DFT results

MS0 run on orthorhombic Mo1 V3 [Immm] finished: density of states within about 0.2 eV of the Fermi level = 1.296 states/eV per atom, mean Fermi velocity = 3.401 10⁵ m/s
r2SCAN meta-GGA run on trigonal Ba1 Ca1 In2 Zn2 [P-3m1] finished: density of states within about 0.2 eV of the Fermi level = 0.381 states/eV per atom
r2SCAN meta-GGA run on monoclinic Pt2 S6 V1 [C2/m], cell parameters taken from SnPt₂S₆ finished: density of states within about 0.2 eV of the Fermi level = 0.476 states/eV per atom, spin polarisation near the Fermi level = 68.56 %, largest spin moment on one atom = 1.333 μB
r2SCAN+SOC run on LaSc2Cu [P4mm] finished: density of states within about 0.2 eV of the Fermi level = 1.609 states/eV per atom, mean Fermi velocity = 1.858 10⁵ m/s
r2SCAN meta-GGA run on NiCo2Si2 [P3m1] finished: density of states within about 0.2 eV of the Fermi level = 0.699 states/eV per atom, Drude plasma energy (mean over directions) = 4.358 eV, Drude plasma energy (in the basal plane) = 4.757 eV, Drude plasma energy (along c) = 3.423 eV, resistivity times mean free path, ρλ (mean over directions) = 10.66 10⁻¹⁶ Ω m², resistivity times mean free path, ρλ (in the basal plane) = 8.864 10⁻¹⁶ Ω m²
TM run on Mg3RhAl3Si2 [P-62m] finished: density of states within about 0.2 eV of the Fermi level = 0.379 states/eV per atom
LAK run on monoclinic Al1 As1 Ga3 N3 [Pm], biaxial ε∥ = +2.4%, (001) plane finished: density of states within about 0.2 eV of the Fermi level = 0.019 states/eV per atom
optB88-vdW run on monoclinic C4 Mo1 Ta1 Ti2 [P2/m] finished: density of states within about 0.2 eV of the Fermi level = 0.381 states/eV per atom
r2SCAN+rVV10 run on trigonal Al1 Co2 Si2 [P-3m1], biaxial ε∥ = +0.75%, (10-10) plane finished: density of states within about 0.2 eV of the Fermi level = 0.285 states/eV per atom
DFT (PBEsol) run on tetragonal Al1 As1 Ga2 Sb2 [I-4m2] finished: density of states within about 0.2 eV of the Fermi level = 0.370 states/eV per atom
AM05 run on tetragonal Mg2 Pd2 Y1 [I4/mmm] finished: density of states within about 0.2 eV of the Fermi level = 0.502 states/eV per atom
r2SCAN meta-GGA run on hexagonal B6 Hf2 Sc1 [P6/mmm] finished: density of states within about 0.2 eV of the Fermi level = 0.144 states/eV per atom, shear modulus (Hill average) = 246.0 GPa, Young's modulus (Hill average) = 550.3 GPa, elastic constant C11 = 600.3 GPa, elastic constant C12 = 52.43 GPa, elastic constant C13 = 101.7 GPa
LDA+SOC run on D019 WCo₃, uniaxially strained by -3% along [0001] finished: density of states within about 0.2 eV of the Fermi level = 0.971 states/eV per atom, largest spin moment on one atom = 0.102 μB, largest orbital moment on one atom, in size = 0.004 μB
rSCAN run on cubic Au1 Pt1 Ti6 [Pm-3] finished: density of states within about 0.2 eV of the Fermi level = 1.062 states/eV per atom
HSE03 run on L21 ScCo₂Sn finished: density of states within about 0.2 eV of the Fermi level = 0.558 states/eV per atom, spin polarisation near the Fermi level = -58.44 %, largest spin moment on one atom = 1.787 μB [observed: ordered moment = 0.55 μB (for Co, magnetization at 5 K)]
DFT (PBEsol) run on Y3SbBi2 [P-3m1] finished: density of states within about 0.2 eV of the Fermi level = 0.157 states/eV per atom, shear modulus (Hill average) = 34.03 GPa, Young's modulus (Hill average) = 86.20 GPa, elastic constant C11 = 104.9 GPa, elastic constant C12 = 32.03 GPa, elastic constant C13 = 47.83 GPa
vdW-DF run on delta-AuSn [P63/mmc] finished: density of states within about 0.2 eV of the Fermi level = 0.379 states/eV per atom, mean Fermi velocity = 10.75 10⁵ m/s
HSE12s run on trigonal Hf1 Se2 Sn1 Te2 [P-3m1], uniaxially strained by -1.2% along [0001] finished: density of states within about 0.2 eV of the Fermi level = 0.117 states/eV per atom
HSE06 hybrid DFT run on orthorhombic Ga2 N2 Ti5 Zr1 [Amm2] finished: density of states within about 0.2 eV of the Fermi level = 0.398 states/eV per atom
HSE12+SOC run on rhombohedral Hf2 N1 Pd1 [R-3m] finished: density of states within about 0.2 eV of the Fermi level = 0.394 states/eV per atom, mean Fermi velocity = 5.526 10⁵ m/s
r2SCAN+rVV10 run on monoclinic Ni1 V4 [C2/m], cell parameters taken from V₄Rh finished: density of states within about 0.2 eV of the Fermi level = 1.333 states/eV per atom
DFT (PBEsol) run on tetragonal Cu1 Mg2 Zr1 [P4/mmm] finished: density of states within about 0.2 eV of the Fermi level = 0.694 states/eV per atom, mean Fermi velocity = 4.872 10⁵ m/s, shear modulus (Hill average) = 33.56 GPa, Young's modulus (Hill average) = 87.18 GPa, elastic constant C11 = 95.59 GPa, elastic constant C12 = 64.70 GPa
rVV10 run on hexagonal C1 Sn1 Ti1 Zr1 [P6₃mc], cell parameters taken from ScZrSnC finished: density of states within about 0.2 eV of the Fermi level = 0.530 states/eV per atom
OFR2 run on rhombohedral Ba1 Hf1 Sb2 [R-3m] finished: density of states within about 0.2 eV of the Fermi level = 0.201 states/eV per atom, mean Fermi velocity = 5.675 10⁵ m/s